Simulation summary

- Cd3Mg3SSe5 in P3m1: hybrid DFT (HSE06) computed band gap 2.34 eV
- InGaPSb in P3m1: DFT-PBEsol computed band gap 0.00 eV
- Ga2PAs in P-4m2: r2SCAN0 computed band gap 2.67 eV [measured: GaP0.5As0.5 (alloy, F-43m): band gap 2.05 eV]
- ZnIn2S4 in Fd-3m, -0.8% [111] uniaxial strain: DFT (LDA) computed band gap 1.30 eV [measured: unstrained ZnIn2S4 (spinel, Fd-3m): band gap 2.4 eV (80 K, photoluminescence and resonant Raman)]
- InGaO3 in R32: DFT-PBEsol computed band gap 1.59 eV [measured: InGaO3 (β-Ga2O3 type, C2/m): band gap 3.3 eV (approximate)]
- Ga2AlP3 in P3m1: DFT-PBE computed band gap 1.56 eV
- LuNbO4 in Cmmm: HSE06@PBE computed band gap 4.24 eV
- MgS in P63mc, +1% biaxial strain in the (0001) plane: PBE+D3(BJ) computed band gap 3.43 eV
- TmN in Fm-3m: DFT (r2SCAN) computed band gap 0.00 eV
- GaAl2PAs2 in P3m1: HSEsol computed band gap 1.89 eV
- BaBiO2Cl in Cmcm, ε_biax = +2% in the (001) plane: HSEsol computed band gap 4.39 eV [measured: unstrained BaBiO2Cl (Cmcm): band gap 3.71 eV (powder, UV-vis diffuse reflectance)]
- MoAg in Pmma: rSCAN computed band gap 0.00 eV
- InS, sheet, cell parameters taken from InSe: WC computed band gap 0.96 eV
- Zr3TiS8 in Pmm2: DFT-PBE computed band gap 0.80 eV
- Sb8Te3Se9 in Pm, +0.5% uniaxial strain along [010]: hybrid DFT (HSE06) computed band gap 0.85 eV
- Li2CaSiO4 in I-42m, at 2.5 GPa: HSE06@PBE computed band gap 7.43 eV
- YTaO4 in P-4m2, at 16 GPa: DFT (LDA) computed band gap 2.23 eV [measured: YTaO4 (phase not stated) at ambient pressure: optical gap 5.1 eV (absorbance spectrum)]
- Nb2Mo2CP3 in P3m1: DFT-PBEsol computed band gap 0.00 eV
- CoAgGa in P3m1, ferromagnetic: vdW-DF-cx computed band gap 0.00 eV
- Sn5Ge3 in Cm, Cm order with 38% unlike pairs: DFT-PBEsol computed band gap 0.00 eV
- Ga4As in P-43m: DFT (LDA) computed band gap 0.00 eV
- anatase TiO2 in I41/amd, -2.25% uniaxial strain along [001], other dimensions held: DFT-PBE computed band gap 2.04 eV [measured: unstrained TiO2 (anatase, I41/amd): band gap 3.2 eV]
- SnSi3 in P3m1, +3.6% uniaxial strain along [1-100], other dimensions held: mBJ+SOC computed band gap 0.25 eV
- SnSiO4 in P2, ε_biax = -1% in the (001) plane: GLLB-SC computed band gap 5.52 eV
- GeSi3C4 in Cm, +4.5% shear deformation between [001] and [010]: HSEsol computed band gap 2.76 eV
- CrGaS2Cl2, sheet, cell parameters taken from CrGaS2Br2: hybrid DFT (HSE06) computed band gap 1.76 eV
- TiSnSe4 in P-3m1: vdW-DF-C09 computed band gap 0.00 eV
- Ti2NbAl5 in Pmm2, -3% biaxial strain in the (100) plane: DFT-PBE computed band gap 0.00 eV
- InSbNi2O6 in R3, +2% biaxial strain in the (0001) plane: DFT-PBEsol (remark: doubtful: the gap is so narrow that the bands may be crossed or inverted) computed band gap 0.10 eV
- InGaSeTe in R3m, ε_biax = -3% in the (0001) plane: LDA (VWN) computed band gap 0.69 eV
- In4Ga4P5As3 in Cm, +1.6% [010] uniaxial strain: hybrid DFT (HSE06) computed band gap 1.00 eV
- HgZn3S2Se2 in P3m1: vdW-DF2 computed band gap 0.00 eV